MACE-MPA-0 (machine-learned potential) gives ordered Mg0.75Zn0.25O (space group Cmmm) ((001) biaxial strain, ε = -1%) an energy relative to the unstrained cell of 2.073 meV/atom and a mean in-plane stress, positive in tension of -3.448 GPa. GGA-PBEsol gives CdAs2O6 (space group P-31m) a lowest optical phonon at the zone centre (negative if imaginary) of 133.6 cm⁻¹. rigid-ion Morse (force field) predicts that zirconium orthogermanate (space group Pmc2_1) (remark: doubtful: it relaxed to a cell whose proportions differ from the given one's by over 8%; without LO-TO splitting) has a highest zone-center phonon of 912 cm-1. As measured, ZrGeO4 (I41/a) has a highest zone-centre phonon of 802 cm⁻¹ (powder, Raman spectroscopy). GGA-PBE predicts that Ag5FBr4 (space group I4/mmm) has a volume of 25 Å³/atom. GGA-PBE predicts that LiScTa intermetallic (space group P6_3/mmc) has a lattice constant a of 4.920 Å, a lattice constant c of 5.343 Å, a density of 6.903 g/cm³ and a mean distance to the nearest neighbour of 2.672 Å. DFT-LDA predicts that germanium (space group C2/m) (at 1.5 GPa) has a density of states within about 0.4 eV of the Fermi level of 0.412 states/eV per atom and an enthalpy relative to the diamond structure of 250.1 meV/atom. r²SCAN predicts that GeSiO4 (space group C2) (+4.5% uniaxial strain along [001], other dimensions held) has an electron effective mass of 0.60 m_e. GGA-PBE gives potassium strontium orthovanadate (space group Pnma) ((100) biaxial strain, ε = +1.5%) a volume of 16 Å³/atom. Experiment gives unstrained KSrVO4 (Pnma) a volume of 15.30 Å³/atom (diffraction).